{"compound": "(010) Fe5Si surface", "space_group": "Cmmm", "system": "film thickness 11.8 Å", "method": "r²SCAN", "total magnetic moment per atom [μB per atom]": 2.16}
{"compound": "Cd5Hg3Se4Te4", "space_group": "Pm", "system": "Ag substituting for Hg (site 1 of 3), 1 in 6", "method": "HSE", "remark": "doubtful: a missing or small moment may come from starting with too little spin, or none", "calculated largest gap near EF [eV]": 0.594, "calculated HOMO-LUMO gap [eV]": 0.000}
{"compound": "GaIn4P4As", "space_group": "I-4m2", "method": "PET-MAD-S 1.6 (machine-learned potential)", "Voigt–Reuss–Hill shear modulus [GPa]": 32.83, "VRH Young's modulus [GPa]": 84.30, "elastic constant C11 [GPa]": 114.3, "elastic constant C12 [GPa]": 28.23, "elastic constant C13 [GPa]": 51.06, "elastic constant C33 [GPa]": 96.55}
{"compound": "(001) Sc2Y3 surface", "space_group": "C2/c", "system": "film thickness 4.1 Å", "method": "HISS", "remark": "doubtful: it includes the strain energy of another functional's geometry", "surface formation energy [J/m2]": 1.21}
{"compound": "GaNi4Zr", "space_group": "F-43m", "system": "neutral gallium vacancy, 24-atom host supercell", "method": "r²SCAN", "mean density of states in a window of roughly ±0.4 eV centred on EF [states/eV per atom]": 0.793}
{"compound": "La2AuGe", "space_group": "P4/mmm", "method": "optPBE-vdW", "mean density of states in a window of roughly ±0.4 eV centred on EF [states/eV per atom]": 0.857}
{"compound": "WNbTa2S8", "space_group": "P3m1", "system": "selenium on the sulfur site (site 4 of 8), on 1 of 32 sublattice sites", "method": "GAM", "remark": "doubtful: the cells may differ in a second way, such as a distortion that only some of them made, so their differences needn't come from the stated change", "mean density of states in a window of roughly ±0.4 eV centred on EF [states/eV per atom]": 0.490}
{"compound": "Co3C2Se2O10", "space_group": "C2/m", "method": "PBEsol+DMFT", "maximum long-time d-shell magnetic moment in the paramagnetic phase [μB]": 2.885, "maximum equal-time d-shell moment [μB]": 2.906}
{"compound": "(010) Mo3Nb2Ti surface", "space_group": "Cmm2", "system": "film thickness 9.0 Å", "method": "MS-B86bl", "remark": "doubtful: it includes the strain energy of another functional's geometry", "surface formation energy [J/m2]": 2.53}
{"compound": "Au3Ag2MgCa", "space_group": "C2", "method": "LDA", "remark": "doubtful: it includes the strain energy of another functional's geometry", "ΔE_mix vs. I-4m2 CaMgAg5 and I-4m2 CaMgAu5 [meV per atom]": -42.43}
{"compound": "(110) AlInSc2N4 surface", "space_group": "P4mm", "system": "film thickness 8.9 Å", "method": "HISS", "calculated bandgap [eV]": 2.56}
{"compound": "(010) ordered InP0.5Sb0.5 surface", "space_group": "P21/m", "system": "film thickness 11.0 Å", "method": "BEEF-vdW", "mean density of states in a window of roughly ±0.2 eV centred on EF [states/eV per atom]": 0.419}
{"compound": "Al4Co2Rh", "space_group": "R-3m", "system": "neutral cobalt vacancy, 28-atom host supercell", "method": "HSE", "mean density of states in a window of roughly ±0.4 eV centred on EF [states/eV per atom]": 0.346}
{"compound": "Ba3Cu4P4", "space_group": "P-3m1", "method": "GGA-PBEsol", "mean density of states in a window of roughly ±0.4 eV centred on EF [states/eV per atom]": 0.441}
{"compound": "ZrMo2B4", "space_group": "Immm", "system": "(100) surface, 7.8 Å film", "method": "r²SCAN", "mean density of states in a window of roughly ±0.2 eV centred on EF [states/eV per atom]": 0.436}
{"compound": "(110) GaZn2Ag surface", "space_group": "P4/mmm", "system": "film thickness 7.2 Å", "method": "HSE", "remark": "doubtful: it includes the strain energy of another functional's geometry", "surface formation energy [J/m2]": 0.41}
{"compound": "Ti3RhPt2", "system": "(110) film, about 8 Å thick ({110} on the underlying tetragonal axes), with Pd for the outermost Pt", "method": "r²SCAN", "mean density of states in a window of roughly ±0.2 eV centred on EF [states/eV per atom]": 0.884, "spin polarization near EF [%]": 7.46, "largest atomic spin magnetic moment [μB]": 1.217}
{"compound": "ordered Mg0.5Zn0.5Se", "space_group": "Pmc21", "method": "PBEsol+D3", "CBM effective mass [m₀]": 0.14}
{"compound": "(001) TaHf2Ge6 surface", "space_group": "C222", "system": "film thickness 13.8 Å", "method": "r²SCAN", "mean density of states in a window of roughly ±0.2 eV centred on EF [states/eV per atom]": 0.453}
{"compound": "(110) Ga4Co5Mn surface", "space_group": "P4/mmm", "system": "film thickness 8.0 Å", "method": "r²SCAN+rVV10", "remark": "doubtful", "work function [eV]": 4.85}
{"compound": "(100) Pt2CaGeSi surface", "space_group": "P4/nmm", "system": "film thickness 6.4 Å", "method": "HSE", "calculated bandgap [eV]": 0.00}
{"compound": "1T-niobium ditelluride", "method": "r²SCAN+D3(BJ)", "cell volume per atom [Å³ per atom]": 26.9, "experimental value": "NbTe2 (C2/m): volume 26.20 Å³/atom (diffraction)"}
{"compound": "ordered Zr0.5Ti0.5Pd", "system": "slab cut parallel to the (110) plane, ca. 13 Å thick, in the ordered crystal's own setting, outermost Pd sites occupied by Pt", "method": "HISS", "mean density of states in a window of roughly ±0.2 eV centred on EF [states/eV per atom]": 0.674}
{"compound": "(100) MoSi2-type AlAu2 surface", "system": "film thickness 11.7 Å", "method": "HISS", "remark": "doubtful: it includes the strain energy of another functional's geometry", "surface formation energy [J/m2]": 1.33}
{"compound": "SnIn4Mg7", "space_group": "P-3m1", "method": "r²SCAN", "a-axis length [Å]": 3.344, "c-axis lattice parameter [Å]": 28.99}
{"compound": "(110) Ni2PtCo3Fe4 surface", "space_group": "P4mm", "system": "film thickness 8.0 Å", "method": "r²SCAN", "work function [eV]": 4.89}
{"compound": "magnesium zirconate", "space_group": "R-3", "method": "HSE", "calculated largest gap near EF [eV]": 6.307, "calculated HOMO-LUMO gap [eV]": 6.307}
{"compound": "CoMn2V3", "space_group": "P4/mmm", "method": "GGA-PBEsol", "speed of sound (shear waves, polycrystal) [km/s]": 3.676, "Debye temperature derived from elastic moduli [K]": 543.0}
{"compound": "AuSrAs", "space_group": "P63/mmc", "method": "r²SCAN", "a-axis length [Å]": 4.489, "c-axis lattice parameter [Å]": 8.522, "density ρ [g cm⁻³]": 8.028, "average nearest-neighbor distance [Å]": 2.846, "closest atom–atom distance [Å]": 2.592}
{"compound": "BaHAt", "space_group": "P4/nmm", "system": "neutral barium interstitial, 24-atom supercell, referenced to the pure elements", "method": "r²SCAN", "defect formation energy [eV]": 4.36}
{"compound": "Mo4W3", "space_group": "I4/mmm", "system": "neutral molybdenum vacancy (site 1 of 2), 35-atom host supercell", "method": "r²SCAN", "average outward breathing displacement of the defect's nearest neighbours [Å]": -0.016, "max. displacement of host atoms [Å]": 0.027}
{"compound": "Mn23C6", "space_group": "Fm-3m", "system": "lithium on the manganese site (3-fold site), on 1 of 23 sublattice sites", "method": "PBEsol+DMFT", "maximum long-time d-shell magnetic moment in the paramagnetic phase [μB]": 0.945, "maximum equal-time d-shell moment [μB]": 2.255}